Relaxed structures from a DFT study of Mg on Mo's site in MoTe2 (P63/mmc)

They can include metastable forms and reference structures, such as a clean host or a free molecule. Learned potentials proposed many of the starting structures, and made any amorphous part.

A periodic cell (MgMo37Te76, net moment 2 μB), relaxed in r2SCAN+rVV10:
114
Lattice="-12.3977 -9.2029 0 -14.1688 6.1353 0 -7.0844 0 -14.1809" pbc="T T T"
Te -17.606 -8.301 -12.467
Te -19.532 -4.935 -12.474
Te -28.294 -2.083 -12.466
Te -10.701 -2.083 -12.48
Te -21.286 -1.958 -12.466
Te -17.721 -1.985 -12.466
Te -12.46 0.985 -12.486
Te -17.664 4.037 -12.472
Te -26.559 -5.129 -12.427
Te -23.018 -5.116 -12.414
Te -15.998 -5.143 -12.399
Te -14.198 -2.068 -12.423
Te -24.796 -2.047 -12.436
Te -26.598 1 -12.435
Te -23.059 1.043 -12.437
Te -19.497 1.039 -12.427
Te -15.943 1.015 -12.441
Te -8.932 0.977 -12.353
Te -21.263 4.094 -12.42
Mo -15.833 -7.235 -10.635
Mg -19.296 -7.024 -10.636
Mo -28.34 -4.11 -10.635
Mo -24.799 -4.088 -10.636
Mo -14.194 -4.116 -10.634
Mo -17.725 -3.954 -10.634
Mo -21.311 -3.927 -10.636
Mo -8.971 -1.165 -10.636
Mo -26.568 -1.045 -10.635
Mo -23.047 -0.986 -10.634
Mo -19.494 -1.007 -10.635
Mo -15.962 -1.014 -10.635
Mo -12.414 -1.023 -10.635
Mo -24.841 2.045 -10.634
Mo -21.283 2.049 -10.635
Mo -17.7 2.036 -10.635
Mo -14.172 2.017 -10.635
Mo -10.801 2.007 -10.636
Mo -19.388 4.98 -10.636
Te -23.018 -5.116 -8.859
Te -15.998 -5.144 -8.868
Te -8.933 0.977 -8.919
Te -21.262 4.096 -8.851
Te -17.605 -8.301 -8.803
Te -12.43 -5.136 -8.834
Te -19.532 -4.937 -8.797
Te -28.294 -2.083 -8.803
Te -14.198 -2.067 -8.846
Te -10.7 -2.083 -8.79
Te -24.796 -2.048 -8.833
Te -21.286 -1.959 -8.803
Te -17.721 -1.986 -8.803
Te -23.058 1.044 -8.832
Te -19.498 1.038 -8.843
Te -15.944 1.015 -8.83
Te -12.459 0.985 -8.784
Te -17.665 4.036 -8.798
Te -14.16 4.075 -8.844
Te -19.477 -7.157 -5.353
Te -10.623 2.044 -5.351
Te -15.933 -7.156 -5.343
Te -12.395 -7.157 -5.332
Te -24.796 -4.087 -5.34
Te -21.258 -4.083 -5.346
Te -17.706 -4.086 -5.347
Te -14.17 -4.091 -5.341
Te -10.63 -4.094 -5.338
Te -23.029 -1.023 -5.337
Te -19.483 -1.02 -5.341
Te -15.938 -1.02 -5.341
Te -12.399 -1.025 -5.341
Te -8.853 -1.022 -5.349
Te -5.309 -1.028 -5.343
Te -21.255 2.043 -5.343
Te -17.711 2.046 -5.339
Te -14.17 2.05 -5.34
Te -15.938 5.114 -5.337
Mo -19.481 -5.109 -3.556
Mo -12.396 1.024 -3.551
Mo -8.853 1.022 -3.554
Mo -5.31 1.023 -3.551
Mo -14.168 -8.179 -3.539
Mo -23.024 -5.115 -3.549
Mo -15.94 -5.111 -3.543
Mo -12.399 -5.109 -3.536
Mo -8.856 -5.113 -3.543
Mo -24.793 -2.047 -3.535
Mo -21.255 -2.042 -3.544
Mo -17.71 -2.044 -3.546
Mo -14.17 -2.045 -3.544
Mo -10.624 -2.044 -3.548
Mo -7.085 -2.047 -3.547
Mo -19.483 1.024 -3.544
Mo -15.939 1.024 -3.544
Mo -17.708 4.09 -3.541
Mo -14.167 4.091 -3.542
Te -21.251 -4.092 -1.754
Te -17.714 -4.091 -1.75
Te -12.396 -1.02 -1.753
Te -8.853 -1.02 -1.754
Te -5.316 -1.022 -1.752
Te -10.623 2.042 -1.755
Te -7.084 2.049 -1.759
Te -15.94 -7.158 -1.745
Te -12.397 -7.157 -1.738
Te -24.791 -4.097 -1.744
Te -14.174 -4.086 -1.743
Te -10.624 -4.086 -1.744
Te -7.086 -4.09 -1.746
Te -23.022 -1.02 -1.74
Te -19.481 -1.021 -1.749
Te -15.942 -1.021 -1.748
Te -17.711 2.044 -1.747
Te -14.165 2.045 -1.748
Te -15.938 5.115 -1.741

A periodic cell (MgMo37Te76, charge -1, net moment 1 μB), relaxed in r2SCAN+rVV10:
114
Lattice="-12.3977 -9.2029 0 -14.1688 6.1353 0 -7.0844 0 -14.1809" pbc="T T T"
Te -17.604 -8.253 -12.457
Te -19.494 -4.965 -12.463
Te -28.279 -2.08 -12.47
Te -10.697 -2.091 -12.457
Te -21.27 -1.971 -12.463
Te -17.717 -1.977 -12.471
Te -8.98 0.949 -12.455
Te -12.468 0.989 -12.471
Te -17.669 4.056 -12.464
Te -26.55 -5.126 -12.429
Te -22.998 -5.135 -12.407
Te -15.99 -5.14 -12.398
Te -24.779 -2.05 -12.434
Te -14.203 -2.069 -12.43
Te -26.596 0.996 -12.438
Te -23.049 1.044 -12.439
Te -19.496 1.048 -12.427
Te -15.949 1.022 -12.444
Te -21.267 4.116 -12.414
Mo -15.808 -7.233 -10.635
Mg -19.47 -7.136 -10.638
Mo -28.327 -4.101 -10.636
Mo -24.785 -4.095 -10.637
Mo -14.186 -4.111 -10.635
Mo -21.283 -3.945 -10.637
Mo -17.711 -3.937 -10.636
Mo -8.967 -1.121 -10.636
Mo -26.555 -1.048 -10.635
Mo -23.029 -0.987 -10.635
Mo -19.486 -1.001 -10.636
Mo -15.96 -1.008 -10.636
Mo -12.435 -1.033 -10.636
Mo -24.839 2.022 -10.635
Mo -17.701 2.043 -10.636
Mo -14.188 2.027 -10.636
Mo -10.769 1.981 -10.638
Mo -21.28 2.059 -10.635
Mo -19.396 5.012 -10.635
Te -22.998 -5.136 -8.869
Te -15.989 -5.14 -8.872
Te -21.267 4.116 -8.855
Te -17.605 -8.253 -8.815
Te -12.427 -5.14 -8.83
Te -19.495 -4.966 -8.813
Te -28.278 -2.081 -8.8
Te -24.778 -2.054 -8.837
Te -14.202 -2.067 -8.841
Te -10.697 -2.09 -8.813
Te -21.27 -1.973 -8.809
Te -17.717 -1.978 -8.801
Te -23.048 1.043 -8.83
Te -19.497 1.048 -8.844
Te -15.949 1.021 -8.828
Te -12.466 0.99 -8.803
Te -8.98 0.951 -8.82
Te -17.669 4.055 -8.808
Te -14.152 4.078 -8.843
Te -19.479 -7.157 -5.356
Te -17.705 -4.087 -5.35
Te -10.628 2.048 -5.351
Te -15.932 -7.156 -5.345
Te -12.395 -7.157 -5.329
Te -24.794 -4.086 -5.341
Te -21.257 -4.084 -5.348
Te -14.167 -4.091 -5.34
Te -10.629 -4.093 -5.338
Te -23.028 -1.022 -5.338
Te -19.482 -1.02 -5.342
Te -15.936 -1.021 -5.341
Te -12.396 -1.025 -5.342
Te -8.853 -1.027 -5.35
Te -5.31 -1.025 -5.347
Te -21.255 2.045 -5.343
Te -17.711 2.046 -5.341
Te -14.169 2.05 -5.342
Te -15.937 5.116 -5.338
Mo -19.48 -5.108 -3.556
Mo -8.855 1.022 -3.557
Mo -5.31 1.023 -3.553
Mo -14.17 -8.18 -3.536
Mo -23.025 -5.113 -3.546
Mo -15.939 -5.111 -3.545
Mo -12.398 -5.109 -3.535
Mo -8.855 -5.112 -3.544
Mo -24.791 -2.047 -3.534
Mo -21.253 -2.042 -3.544
Mo -17.709 -2.044 -3.547
Mo -14.168 -2.045 -3.543
Mo -10.623 -2.045 -3.545
Mo -7.082 -2.046 -3.546
Mo -19.482 1.024 -3.545
Mo -15.938 1.025 -3.544
Mo -12.396 1.024 -3.548
Mo -17.709 4.09 -3.545
Mo -14.166 4.092 -3.544
Te -21.25 -4.092 -1.753
Te -17.712 -4.091 -1.75
Te -12.395 -1.02 -1.75
Te -8.851 -1.018 -1.753
Te -5.313 -1.019 -1.751
Te -10.623 2.043 -1.754
Te -7.084 2.049 -1.761
Te -15.945 -7.155 -1.745
Te -12.396 -7.157 -1.736
Te -24.792 -4.094 -1.74
Te -14.172 -4.088 -1.741
Te -10.623 -4.087 -1.741
Te -7.084 -4.09 -1.746
Te -23.021 -1.02 -1.739
Te -19.479 -1.022 -1.749
Te -15.941 -1.021 -1.748
Te -17.711 2.046 -1.748
Te -14.166 2.047 -1.747
Te -15.939 5.11 -1.741

A periodic cell (MgMo37Te76, charge +1, net moment 1 μB), relaxed in r2SCAN+rVV10:
114
Lattice="-12.3977 -9.2029 0 -14.1688 6.1353 0 -7.0844 0 -14.1809" pbc="T T T"
Te -17.591 -8.308 -12.465
Te -19.525 -4.909 -12.477
Te -28.281 -2.08 -12.462
Te -10.673 -2.073 -12.465
Te -21.277 -1.954 -12.471
Te -17.705 -1.973 -12.472
Te -12.425 0.999 -12.475
Te -17.659 4.036 -12.472
Te -26.556 -5.128 -12.432
Te -23.021 -5.102 -12.427
Te -16.007 -5.146 -12.391
Te -14.177 -2.065 -12.426
Te -24.792 -2.042 -12.433
Te -26.595 1.012 -12.442
Te -23.054 1.04 -12.439
Te -19.487 1.037 -12.428
Te -15.924 1.016 -12.438
Te -8.892 0.989 -12.373
Te -21.253 4.076 -12.433
Mo -15.841 -7.262 -10.636
Mg -19.286 -7.008 -10.638
Mo -28.33 -4.108 -10.635
Mo -24.797 -4.088 -10.636
Mo -14.188 -4.113 -10.634
Mo -21.332 -3.927 -10.636
Mo -17.739 -3.934 -10.633
Mo -8.918 -1.138 -10.635
Mo -26.563 -1.025 -10.635
Mo -23.033 -0.992 -10.635
Mo -19.481 -1.011 -10.635
Mo -15.941 -1.022 -10.635
Mo -12.397 -1.018 -10.634
Mo -24.833 2.041 -10.634
Mo -21.274 2.043 -10.635
Mo -17.689 2.035 -10.636
Mo -14.152 2.028 -10.635
Mo -10.747 2.038 -10.633
Mo -19.405 4.968 -10.635
Te -16.006 -5.148 -8.877
Te -8.891 0.994 -8.901
Te -17.595 -8.308 -8.806
Te -23.022 -5.1 -8.843
Te -12.426 -5.123 -8.826
Te -19.523 -4.91 -8.792
Te -28.281 -2.079 -8.808
Te -14.178 -2.064 -8.842
Te -10.673 -2.072 -8.804
Te -24.792 -2.042 -8.837
Te -21.277 -1.957 -8.799
Te -17.705 -1.971 -8.797
Te -23.052 1.04 -8.831
Te -19.487 1.036 -8.843
Te -15.925 1.017 -8.833
Te -12.428 1 -8.794
Te -17.659 4.034 -8.798
Te -21.252 4.076 -8.837
Te -14.157 4.076 -8.838
Te -19.476 -7.157 -5.35
Te -15.932 -7.158 -5.343
Te -12.395 -7.157 -5.331
Te -24.797 -4.088 -5.337
Te -21.258 -4.084 -5.343
Te -17.706 -4.085 -5.348
Te -14.171 -4.091 -5.342
Te -10.629 -4.093 -5.338
Te -23.029 -1.024 -5.334
Te -19.484 -1.019 -5.338
Te -15.94 -1.02 -5.341
Te -12.398 -1.024 -5.343
Te -8.851 -1.021 -5.347
Te -5.309 -1.03 -5.339
Te -21.256 2.042 -5.339
Te -17.713 2.045 -5.336
Te -14.171 2.05 -5.341
Te -10.62 2.044 -5.35
Te -15.939 5.112 -5.334
Mo -19.48 -5.11 -3.555
Mo -10.625 -2.043 -3.551
Mo -12.396 1.024 -3.552
Mo -8.852 1.023 -3.552
Mo -14.167 -8.18 -3.54
Mo -23.025 -5.115 -3.548
Mo -15.941 -5.111 -3.547
Mo -12.4 -5.109 -3.539
Mo -8.858 -5.113 -3.542
Mo -24.795 -2.047 -3.533
Mo -21.254 -2.044 -3.542
Mo -17.711 -2.044 -3.546
Mo -14.171 -2.044 -3.548
Mo -7.086 -2.047 -3.545
Mo -19.485 1.023 -3.54
Mo -15.94 1.023 -3.543
Mo -5.31 1.022 -3.55
Mo -17.71 4.09 -3.537
Mo -14.169 4.09 -3.54
Te -21.25 -4.095 -1.754
Te -17.713 -4.091 -1.752
Te -12.396 -1.02 -1.756
Te -8.854 -1.02 -1.754
Te -5.316 -1.021 -1.75
Te -10.624 2.041 -1.756
Te -7.082 2.048 -1.757
Te -15.938 -7.156 -1.748
Te -12.397 -7.154 -1.739
Te -24.791 -4.099 -1.745
Te -14.174 -4.085 -1.747
Te -10.625 -4.083 -1.745
Te -7.089 -4.091 -1.745
Te -23.021 -1.022 -1.739
Te -19.481 -1.023 -1.748
Te -15.941 -1.022 -1.749
Te -17.711 2.043 -1.746
Te -14.165 2.043 -1.748
Te -15.937 5.117 -1.74

A periodic cell (MgMo37Te76, charge -3, net moment 1 μB), relaxed in r2SCAN+rVV10:
114
Lattice="-12.3977 -9.2029 0 -14.1688 6.1353 0 -7.0844 0 -14.1809" pbc="T T T"
Te -28.232 -2.092 -12.485
Te -10.669 -2.075 -12.456
Te -21.237 -1.96 -12.462
Te -17.697 -1.952 -12.49
Te -12.422 0.993 -12.469
Te -8.94 0.966 -12.457
Te -17.635 4.064 -12.465
Te -17.58 -8.244 -12.446
Te -15.993 -5.152 -12.365
Te -26.511 -5.133 -12.422
Te -22.969 -5.124 -12.402
Te -19.47 -4.976 -12.446
Te -14.18 -2.065 -12.421
Te -24.74 -2.043 -12.429
Te -26.579 1.001 -12.437
Te -15.914 1.025 -12.444
Te -23.025 1.065 -12.431
Te -19.467 1.071 -12.42
Te -21.238 4.135 -12.406
Mo -15.747 -7.28 -10.637
Mg -19.466 -7.153 -10.636
Mo -28.286 -4.101 -10.637
Mo -24.753 -4.086 -10.636
Mo -14.162 -4.111 -10.635
Mo -21.267 -3.927 -10.637
Mo -17.715 -3.874 -10.636
Mo -8.946 -1.117 -10.635
Mo -26.525 -1.046 -10.637
Mo -22.989 -0.968 -10.636
Mo -19.452 -0.982 -10.636
Mo -15.947 -1 -10.635
Mo -12.407 -1.025 -10.634
Mo -24.832 2.038 -10.635
Mo -14.151 2.009 -10.635
Mo -10.749 2 -10.635
Mo -21.253 2.078 -10.635
Mo -17.652 2.058 -10.636
Mo -19.355 5.012 -10.636
Te -15.993 -5.153 -8.907
Te -22.968 -5.122 -8.87
Te -19.467 1.071 -8.852
Te -21.237 4.134 -8.864
Te -17.579 -8.245 -8.827
Te -12.409 -5.137 -8.834
Te -19.47 -4.975 -8.828
Te -28.23 -2.091 -8.789
Te -14.182 -2.065 -8.849
Te -10.669 -2.076 -8.813
Te -24.741 -2.042 -8.843
Te -21.236 -1.961 -8.811
Te -17.697 -1.953 -8.782
Te -15.915 1.025 -8.827
Te -12.421 0.993 -8.801
Te -8.939 0.965 -8.813
Te -23.025 1.064 -8.839
Te -17.634 4.065 -8.807
Te -14.112 4.071 -8.85
Te -19.478 -7.157 -5.359
Te -21.258 -4.085 -5.35
Te -17.706 -4.088 -5.354
Te -8.854 -1.026 -5.353
Te -10.627 2.049 -5.354
Te -15.932 -7.156 -5.349
Te -12.395 -7.157 -5.329
Te -24.795 -4.086 -5.342
Te -14.169 -4.091 -5.343
Te -10.63 -4.093 -5.339
Te -23.028 -1.022 -5.338
Te -19.483 -1.019 -5.343
Te -15.935 -1.02 -5.34
Te -12.398 -1.026 -5.343
Te -5.311 -1.025 -5.349
Te -21.256 2.044 -5.346
Te -17.712 2.045 -5.34
Te -14.169 2.05 -5.341
Te -15.937 5.115 -5.338
Mo -19.48 -5.108 -3.558
Mo -8.856 1.022 -3.559
Mo -5.308 1.023 -3.554
Mo -14.171 -8.18 -3.536
Mo -23.025 -5.112 -3.544
Mo -15.94 -5.111 -3.546
Mo -12.399 -5.108 -3.535
Mo -8.855 -5.112 -3.543
Mo -24.791 -2.047 -3.533
Mo -21.254 -2.043 -3.543
Mo -17.709 -2.045 -3.547
Mo -14.169 -2.047 -3.542
Mo -10.623 -2.045 -3.545
Mo -7.084 -2.048 -3.546
Mo -19.484 1.025 -3.543
Mo -15.938 1.025 -3.542
Mo -12.396 1.025 -3.549
Mo -17.709 4.091 -3.544
Mo -14.166 4.092 -3.542
Te -21.248 -4.093 -1.751
Te -8.851 -1.018 -1.754
Te -5.315 -1.02 -1.75
Te -10.622 2.042 -1.754
Te -7.084 2.048 -1.762
Te -15.945 -7.155 -1.743
Te -12.398 -7.156 -1.734
Te -24.793 -4.093 -1.736
Te -17.712 -4.092 -1.749
Te -14.173 -4.09 -1.738
Te -10.625 -4.087 -1.738
Te -7.087 -4.09 -1.742
Te -23.021 -1.02 -1.735
Te -19.479 -1.022 -1.748
Te -15.941 -1.021 -1.746
Te -12.396 -1.019 -1.749
Te -17.712 2.046 -1.746
Te -14.165 2.047 -1.743
Te -15.94 5.112 -1.738

A periodic cell (MgMo37Te76, net moment 2 μB), relaxed in r2SCAN+rVV10:
114
Lattice="-12.3977 -9.2029 0 -14.1688 6.1353 0 -7.0844 0 -14.1809" pbc="T T T"
Te -17.561 -8.255 -12.451
Te -19.466 -4.95 -12.463
Te -28.234 -2.074 -12.466
Te -10.64 -2.068 -12.456
Te -21.24 -1.957 -12.473
Te -17.679 -1.973 -12.475
Te -12.414 1.006 -12.472
Te -8.938 0.966 -12.467
Te -17.63 4.048 -12.468
Te -26.515 -5.123 -12.427
Te -22.971 -5.118 -12.412
Te -15.957 -5.139 -12.41
Te -14.15 -2.064 -12.423
Te -24.744 -2.039 -12.437
Te -26.553 1.013 -12.448
Te -15.908 1.02 -12.444
Te -23.008 1.058 -12.436
Te -19.457 1.052 -12.427
Te -21.226 4.123 -12.416
Mo -15.78 -7.237 -10.638
Mg -19.445 -7.126 -10.634
Mo -28.293 -4.101 -10.636
Mo -24.751 -4.08 -10.637
Mo -14.149 -4.123 -10.638
Mo -21.259 -3.928 -10.638
Mo -17.676 -3.939 -10.643
Mo -8.904 -1.102 -10.631
Mo -26.514 -1.022 -10.638
Mo -22.994 -0.979 -10.637
Mo -19.449 -1.004 -10.637
Mo -15.922 -1.016 -10.638
Mo -12.375 -1.015 -10.636
Mo -24.8 2.041 -10.636
Mo -17.658 2.042 -10.635
Mo -14.141 2.022 -10.636
Mo -10.718 2.008 -10.637
Mo -21.234 2.068 -10.633
Mo -19.351 5.019 -10.633
Te -22.968 -5.118 -8.863
Te -15.959 -5.139 -8.871
Te -14.151 -2.065 -8.852
Te -17.558 -8.252 -8.821
Te -12.385 -5.124 -8.828
Te -19.467 -4.948 -8.812
Te -28.233 -2.073 -8.809
Te -10.644 -2.073 -8.814
Te -24.744 -2.039 -8.836
Te -21.239 -1.959 -8.802
Te -17.678 -1.979 -8.802
Te -19.455 1.048 -8.843
Te -15.906 1.018 -8.83
Te -12.411 1.005 -8.802
Te -8.938 0.966 -8.804
Te -23.01 1.055 -8.834
Te -17.627 4.048 -8.803
Te -21.225 4.121 -8.848
Te -14.116 4.08 -8.845
Te -19.479 -7.157 -5.355
Te -15.931 -7.158 -5.344
Te -12.395 -7.157 -5.327
Te -24.794 -4.086 -5.338
Te -21.258 -4.085 -5.345
Te -17.706 -4.086 -5.348
Te -14.168 -4.09 -5.34
Te -10.628 -4.092 -5.335
Te -23.028 -1.022 -5.333
Te -19.482 -1.02 -5.34
Te -15.937 -1.021 -5.341
Te -12.397 -1.024 -5.34
Te -8.855 -1.027 -5.347
Te -5.31 -1.026 -5.346
Te -21.256 2.044 -5.34
Te -17.712 2.044 -5.34
Te -14.169 2.05 -5.341
Te -10.629 2.049 -5.347
Te -15.936 5.116 -5.337
Mo -19.48 -5.109 -3.556
Mo -8.855 1.023 -3.556
Mo -5.31 1.023 -3.555
Mo -14.17 -8.18 -3.536
Mo -23.026 -5.111 -3.544
Mo -15.939 -5.11 -3.548
Mo -12.399 -5.108 -3.536
Mo -8.855 -5.113 -3.54
Mo -24.792 -2.046 -3.533
Mo -21.253 -2.043 -3.543
Mo -17.709 -2.043 -3.546
Mo -14.17 -2.045 -3.544
Mo -10.623 -2.044 -3.545
Mo -7.083 -2.045 -3.546
Mo -19.483 1.025 -3.543
Mo -15.938 1.025 -3.545
Mo -12.397 1.026 -3.547
Mo -17.709 4.09 -3.546
Mo -14.166 4.092 -3.543
Te -21.249 -4.093 -1.753
Te -17.712 -4.092 -1.753
Te -12.396 -1.02 -1.751
Te -8.851 -1.018 -1.754
Te -5.311 -1.019 -1.753
Te -10.622 2.042 -1.754
Te -7.083 2.048 -1.762
Te -15.946 -7.154 -1.748
Te -12.397 -7.156 -1.737
Te -24.793 -4.094 -1.74
Te -14.173 -4.088 -1.743
Te -10.624 -4.086 -1.742
Te -7.085 -4.089 -1.746
Te -23.019 -1.023 -1.738
Te -19.479 -1.021 -1.75
Te -15.94 -1.021 -1.749
Te -17.71 2.047 -1.749
Te -14.166 2.047 -1.747
Te -15.939 5.11 -1.743

A periodic cell (MgMo37Te76, charge +2), relaxed in r2SCAN+rVV10:
114
Lattice="-12.3977 -9.2029 0 -14.1688 6.1353 0 -7.0844 0 -14.1809" pbc="T T T"
Te -17.58 -8.246 -12.491
Te -26.567 -5.115 -12.467
Te -15.992 -5.125 -12.453
Te -19.533 -4.963 -12.483
Te -28.274 -2.071 -12.496
Te -14.207 -2.07 -12.464
Te -10.723 -2.114 -12.497
Te -24.8 -2.048 -12.452
Te -21.297 -1.96 -12.504
Te -17.736 -2.01 -12.512
Te -8.989 0.924 -12.472
Te -26.598 1.001 -12.464
Te -23.063 1.028 -12.463
Te -19.518 1.035 -12.466
Te -15.963 1.021 -12.477
Te -12.453 0.995 -12.505
Te -21.274 4.113 -12.452
Te -17.692 4.069 -12.514
Te -23.025 -5.141 -12.433
Mo -15.827 -7.204 -10.693
Mg -19.488 -7.144 -10.668
Mo -28.358 -4.107 -10.669
Mo -24.805 -4.095 -10.657
Mo -14.2 -4.118 -10.665
Mo -21.306 -3.936 -10.687
Mo -8.993 -1.129 -10.694
Mo -26.571 -1.029 -10.65
Mo -23.039 -1.007 -10.652
Mo -19.498 -1.025 -10.672
Mo -15.975 -1.029 -10.678
Mo -12.436 -1.026 -10.665
Mo -24.839 2.025 -10.651
Mo -14.185 2.036 -10.677
Mo -21.296 2.057 -10.666
Mo -17.731 2.055 -10.682
Mo -17.695 -3.954 -10.633
Mo -10.796 1.99 -10.618
Mo -19.401 5.004 -10.642
Te -17.626 -8.282 -8.853
Te -23.012 -5.117 -8.877
Te -15.983 -5.143 -8.877
Te -24.802 -2.052 -8.851
Te -14.212 -2.065 -8.874
Te -19.508 1.039 -8.884
Te -15.968 1.022 -8.885
Te -9.017 0.967 -8.853
Te -21.291 4.116 -8.88
Te -14.18 4.079 -8.869
Te -12.435 -5.127 -8.845
Te -19.481 -4.958 -8.838
Te -28.322 -2.075 -8.836
Te -10.706 -2.081 -8.83
Te -21.27 -1.984 -8.823
Te -17.715 -1.969 -8.825
Te -23.053 1.035 -8.849
Te -12.513 0.991 -8.819
Te -17.673 4.028 -8.828
Te -19.475 -7.156 -5.388
Te -15.929 -7.159 -5.377
Te -12.393 -7.158 -5.366
Te -24.794 -4.087 -5.372
Te -21.253 -4.086 -5.376
Te -17.703 -4.084 -5.387
Te -14.165 -4.089 -5.377
Te -10.622 -4.089 -5.372
Te -23.025 -1.02 -5.372
Te -19.479 -1.017 -5.374
Te -15.937 -1.018 -5.376
Te -12.395 -1.018 -5.373
Te -8.852 -1.021 -5.378
Te -5.306 -1.026 -5.381
Te -21.25 2.048 -5.377
Te -17.71 2.044 -5.373
Te -10.628 2.048 -5.38
Te -14.169 2.05 -5.371
Te -15.937 5.113 -5.369
Mo -14.165 -8.181 -3.573
Mo -23.025 -5.111 -3.58
Mo -19.472 -5.109 -3.591
Mo -15.936 -5.107 -3.585
Mo -12.397 -5.108 -3.576
Mo -8.849 -5.11 -3.579
Mo -24.789 -2.043 -3.571
Mo -21.25 -2.04 -3.58
Mo -17.706 -2.043 -3.583
Mo -14.168 -2.042 -3.583
Mo -10.623 -2.042 -3.581
Mo -7.081 -2.043 -3.582
Mo -19.481 1.027 -3.578
Mo -15.939 1.024 -3.576
Mo -12.397 1.029 -3.578
Mo -8.85 1.026 -3.587
Mo -5.308 1.023 -3.589
Mo -17.709 4.09 -3.577
Mo -14.167 4.091 -3.576
Te -15.94 -7.152 -1.787
Te -12.394 -7.155 -1.773
Te -24.791 -4.092 -1.778
Te -21.244 -4.09 -1.792
Te -17.705 -4.09 -1.787
Te -14.169 -4.085 -1.782
Te -10.623 -4.087 -1.783
Te -7.083 -4.087 -1.781
Te -23.016 -1.019 -1.777
Te -19.477 -1.021 -1.785
Te -15.938 -1.023 -1.784
Te -12.397 -1.02 -1.787
Te -8.851 -1.018 -1.788
Te -5.312 -1.018 -1.788
Te -17.711 2.046 -1.781
Te -14.168 2.049 -1.779
Te -10.62 2.045 -1.786
Te -7.078 2.05 -1.793
Te -15.941 5.111 -1.775

A periodic cell (MgMo37Te76, charge +1, net moment 1 μB), relaxed in r2SCAN+rVV10:
114
Lattice="-12.3977 -9.2029 0 -14.1688 6.1353 0 -7.0844 0 -14.1809" pbc="T T T"
Te -17.57 -8.287 -12.472
Te -19.525 -4.935 -12.478
Te -28.279 -2.059 -12.453
Te -10.705 -2.069 -12.5
Te -17.716 -1.98 -12.467
Te -21.275 -1.948 -12.464
Te -12.467 1.005 -12.491
Te -17.651 4.053 -12.483
Te -26.553 -5.109 -12.426
Te -23.017 -5.094 -12.422
Te -15.978 -5.119 -12.414
Te -24.778 -2.031 -12.445
Te -14.194 -2.043 -12.421
Te -26.582 1.022 -12.43
Te -15.95 1.037 -12.44
Te -23.046 1.066 -12.444
Te -19.5 1.061 -12.423
Te -21.258 4.147 -12.41
Te -8.941 0.991 -12.329
Mo -15.824 -7.188 -10.633
Mg -19.237 -7.006 -10.634
Mo -28.342 -4.102 -10.633
Mo -24.788 -4.064 -10.636
Mo -14.19 -4.095 -10.635
Mo -17.706 -3.958 -10.634
Mo -21.309 -3.926 -10.637
Mo -9.011 -1.15 -10.634
Mo -26.535 -1.028 -10.634
Mo -23.037 -0.968 -10.636
Mo -19.483 -0.997 -10.636
Mo -15.963 -0.994 -10.636
Mo -12.397 -1.008 -10.635
Mo -14.172 2.036 -10.636
Mo -10.817 2.036 -10.636
Mo -24.81 2.082 -10.636
Mo -21.287 2.083 -10.634
Mo -17.707 2.072 -10.634
Mo -19.352 4.997 -10.629
Te -23.017 -5.093 -8.852
Te -15.977 -5.117 -8.854
Te -8.941 0.995 -8.946
Te -21.261 4.143 -8.854
Te -17.57 -8.287 -8.794
Te -12.411 -5.113 -8.841
Te -19.523 -4.934 -8.789
Te -28.277 -2.057 -8.813
Te -10.706 -2.071 -8.77
Te -24.775 -2.032 -8.826
Te -17.715 -1.979 -8.803
Te -14.193 -2.045 -8.85
Te -21.274 -1.949 -8.808
Te -15.948 1.035 -8.832
Te -12.468 1.005 -8.782
Te -23.046 1.064 -8.828
Te -19.501 1.06 -8.847
Te -17.648 4.049 -8.78
Te -14.153 4.093 -8.844
Te -19.475 -7.158 -5.352
Te -8.855 -1.019 -5.35
Te -15.928 -7.154 -5.338
Te -12.393 -7.157 -5.328
Te -24.796 -4.087 -5.336
Te -21.256 -4.082 -5.345
Te -17.702 -4.084 -5.345
Te -14.168 -4.091 -5.337
Te -10.63 -4.095 -5.336
Te -23.027 -1.023 -5.335
Te -19.482 -1.019 -5.339
Te -15.938 -1.019 -5.339
Te -12.4 -1.024 -5.34
Te -5.306 -1.028 -5.338
Te -21.254 2.044 -5.343
Te -17.71 2.046 -5.335
Te -10.619 2.043 -5.35
Te -14.172 2.053 -5.337
Te -15.936 5.115 -5.332
Mo -19.478 -5.109 -3.557
Mo -12.396 1.026 -3.551
Mo -8.851 1.022 -3.553
Mo -14.166 -8.179 -3.536
Mo -23.021 -5.115 -3.549
Mo -15.938 -5.109 -3.54
Mo -12.398 -5.109 -3.533
Mo -8.854 -5.111 -3.543
Mo -24.79 -2.044 -3.532
Mo -21.252 -2.041 -3.543
Mo -17.709 -2.042 -3.544
Mo -14.17 -2.043 -3.544
Mo -10.623 -2.041 -3.55
Mo -7.087 -2.046 -3.548
Mo -19.483 1.026 -3.542
Mo -15.939 1.024 -3.54
Mo -5.307 1.025 -3.549
Mo -17.706 4.09 -3.537
Mo -14.168 4.093 -3.537
Te -21.248 -4.093 -1.755
Te -12.395 -1.019 -1.753
Te -8.853 -1.019 -1.754
Te -5.317 -1.021 -1.754
Te -10.622 2.041 -1.756
Te -7.082 2.05 -1.759
Te -15.938 -7.157 -1.744
Te -12.394 -7.156 -1.736
Te -24.786 -4.097 -1.744
Te -17.713 -4.09 -1.75
Te -14.173 -4.084 -1.742
Te -10.621 -4.083 -1.745
Te -7.086 -4.088 -1.746
Te -23.017 -1.018 -1.74
Te -19.48 -1.021 -1.747
Te -15.94 -1.021 -1.746
Te -17.711 2.042 -1.746
Te -14.164 2.045 -1.745
Te -15.938 5.118 -1.737
